Simulation summary

[GW (G0W0@r²SCAN)] La2ZnTiO6 in P21/c: computed Eg = 5.01 eV [experiment: band gap = 3.9 eV (powder, diffuse reflectance)]
[r2SCAN meta-GGA] Sc-Pd-Ag compound ScPd4Ag in No. 12: absorption cross section per particle volume (C_abs/V) for a small sphere immersed in water, 400 to 700 nm = 14 μm²/μm³, absorption cross section per particle volume (C_abs/V) for a small sphere immersed in water, 700 to 1350 nm = 5.3 μm²/μm³